Simulation summary

ordered Mg₀.₂₅Cd₀.₅Zn₀.₂₅S (Pc); DFT-HSE06; computed bandgap: 3.00 eV
Al2 B1 C3 Ga1 (P6₃/mmc); DFT-HSE06; computed bandgap: 2.16 eV
germanium monosulfide (P2₁/m); DFT-HSE06; computed bandgap: 0.79 eV; vs experiment: GeS (Pnma): band gap = 1.6 eV
Mg8Nb7O23(SO4)N (Pm); r²SCANh; computed bandgap: 3.98 eV
Al2 Bi1 La1 O6 (R3); DFT-HSE06; computed bandgap: 4.59 eV
In6 Ni7 Sr1 (Ibam), spin-restricted; DFT-r2SCAN; computed bandgap: 0.00 eV
Au1 In15 O56 Sn16 (R-3m); G0W0 with spin-orbit coupling; computed bandgap: 1.98 eV
BaCaTi2O6 (R3); DFT-HSE06; computed bandgap: 4.27 eV
silicon monoselenide (P2₁/c), start: r²SCAN; GW (G0W0 from r²SCAN); computed bandgap: 1.48 eV
ordered Li₃Ba₀.₅Ca₁.₅PN₄ (P-3m1); DFT-HSE06; computed bandgap: 2.20 eV
Ag2 Ba1 Ge1 S4 (I-42m); an optimally tuned hybrid with spin-orbit coupling; computed bandgap: 2.10 eV; vs experiment: band gap = 2.12 eV (tetragonal)
Hf6 K1 N8 (P-3m1); r²SCAN+rVV10; computed bandgap: 0.00 eV
lithium borocarbide (P6₃/mmc); evGW0; computed bandgap: 1.75 eV
Al2 Li1 N1 O2 (Pnnm); r²SCAN+rVV10; computed bandgap: 4.78 eV
Ga4 Se7 Sn1 (Pc); DFT-HSE06; computed bandgap: 2.60 eV; vs experiment: band gap = 2.55 eV
Ag1 Al1 Cd2 Te4 (I-42m); DFT-HSE06; computed bandgap: 1.83 eV
LaNiGe (P4/nmm); DFT-r2SCAN; computed bandgap: 0.00 eV
Er6 I10 Ir1 (P-1); DFT-HSE06 (remark: 4f levels left out); computed bandgap: 0.51 eV
MgPdTe (F-43m); DFT-HSE06; computed bandgap: 0.00 eV
Mg25Al2O28 (R-3m); DFT-HSE06; computed bandgap: 6.45 eV
Cu2 Hg1 S1 Se3 Si1 (Cm); DFT-HSE06; computed bandgap: 1.08 eV
Bi24 O41 V2 (C2); DFT-HSE06; computed bandgap: 2.89 eV
Hg1 O40 Si8 Sr23 (P2); DD-RSH-CAM with spin-orbit coupling; computed bandgap: 5.99 eV
Al1 Sc1 (P4mm); DFT-r2SCAN; computed bandgap: 0.00 eV
Gd1 Ge39 P1 S7 Se32 (P1); DFT-HSE06; computed bandgap: 1.68 eV
C9 Hf5 Ta2 W2 (P-3m1); DFT-r2SCAN; computed bandgap: 0.00 eV
Ba24 Cu1 Hf5 O36 (P-1); r²SCAN0; computed bandgap: 2.07 eV
Cs1 Mg1 Nd1 Te3 (Cmcm); DFT-HSE06 (remark: 4f levels left out); computed bandgap: 2.22 eV
Mg13 S12 Te1 (C2/m); an optimally tuned hybrid with spin-orbit coupling; computed bandgap: 2.27 eV
Ir1 Si1 Te1 (Pbca); DFT-HSE06; computed bandgap: 1.01 eV
As2 Cd1 Mg1 Se1 Sr2 (R3m), start: r²SCAN; GW (G0W0 from r²SCAN); computed bandgap: 1.92 eV
orthorhombic sodium hydroxide; r²SCAN+rVV10; computed bandgap: 3.72 eV